AgAsSe2 (space group R-3m)
functional: OFR2
a-axis lattice constant: 3.868 Å
unit cell dimension c: 19.255 Å
lab value: a = 3.915, c = 20.376 Å (diffraction)

monoclinic K3YF6
functional: r2SCANh
remark: without LO-TO splitting
top zone-centre optical mode: 468 cm^-1